LiLaWH9 [No. 187] by PBEsol → average volume per atom 7.8 Å3/atom
Cs2CuInCl6 [No. 160] by the Bethe-Salpeter equation (on r2SCAN's bands) → Bethe-Salpeter binding energy E_b of the first singlet exciton 0.483 eV, first bright exciton energy above S_1 0.000 meV, total oscillator strength of the lowest bright exciton 0.30 per nm³, polarization-maximized oscillator strength of the lowest bright excitonic transition 0.5 per nm³
Li2Cu3H [No. 164] by optB86b-vdW → average volume per atom 10.4 Å3/atom
ZnBeSe2 [No. 26] by a calculation of effective masses (r2SCAN on HSE06's structure, without spin-orbit coupling) → m_h* along the lightest direction 0.29 m0, largest principal effective mass of holes 1.51 m0, separation ΔE between the top valence band and the next lower band at the hole band edge 0.17 eV, smallest splitting between the lowest and next conduction bands near the conduction band minimum 0.22 eV, smallest separation ΔE_min to the next band for near-edge hole states 0.08 eV
Na3LiTi2O6 [C2/c] by DD-r2SCANH → calculated band-gap energy 6.03 eV
BiGaSe3 [No. 12] by HSE06 → calculated lowest direct bandgap 1.24 eV, calculated electronic band gap E_g with SOC included 0.81 eV
zinc-blende SnSb by r2SCAN+rVV10 → average volume per atom 39.1 Å3/atom [observed: SnSb (Fm-3m): volume = 28.79 Å³/atom (diffraction)]
TlPaO3 [No. 221] by DD-r2SCANH with spin-orbit coupling → minimum direct energy gap less the fundamental gap with the dielectric-dependent hybrid DD-r²SCANH 0.17 eV
Mg4Te3S [No. 25] by HSE06 → calculated lowest direct bandgap 2.74 eV
LaAuSn [No. 186] by r2SCAN → formation energy from the elements -0.96 eV per atom
LiOsB [No. 129] by r2SCAN+rVV10 → average volume per atom 13.0 Å3/atom
Mn3As2 [No. 137] by r2SCAN+rVV10 → decomposition energy (negative if stable) 22 meV atom⁻¹